DFT results

When hexagonal CoRu2 [P-62m] is calculated with vdW-DF2, the mean atomic volume is 13.7 Å^3/atom.
We ran PBEsol on trigonal ZnHg5S2Te4 [P3m1] and found that its mean atomic volume is 30.2 Å^3/atom.
We ran LDA on tetragonal Al4CuAg [P4/mmm] and found that its mean atomic volume is 16.5 Å^3/atom.
We ran LDA on 1T-HfS2 (+1.5% biaxial strain in the (0001) plane) and found that its mean atomic volume is 21.4 Å^3/atom.
Measurements on Ga (Cmcm) find a volume of 18.63 Å³/atom (220 K, diffraction). When rhombohedral Ga [R-3m] is calculated with LDA, the mean atomic volume is 21.1 Å^3/atom.
When cubic Au3AsSe4 [P-43m] is calculated with SevenNet-0 (machine-learned potential), the mean atomic volume is 26.8 Å^3/atom.
We ran r2SCAN+rVV10 on ScIn3GaN5 [R3m] and found that its mean atomic volume is 14.4 Å^3/atom.
When hexagonal Al6Ga2Ru [P-62m] is calculated with r2SCAN, the mean atomic volume is 15.8 Å^3/atom.
We ran HSE06 on trigonal GeSi5C5Sn [P3m1] (at 10 GPa) and found that its mean atomic volume is 11.9 Å^3/atom.
When monoclinic Ti2W2Si3Ge [Pm] is calculated with r2SCAN+SOC, the mean atomic volume is 15.1 Å^3/atom.
When monoclinic GeTiO4 [Cc] (+1% biaxial strain in the (100) plane) is calculated with r2SCAN+D3(BJ)-ATM+SOC, the mean atomic volume is 19.2 Å^3/atom.
When tetragonal PtNaPS4 [I4/mcm] (at 1 GPa) is calculated with LDA, the mean atomic volume is 20.4 Å^3/atom.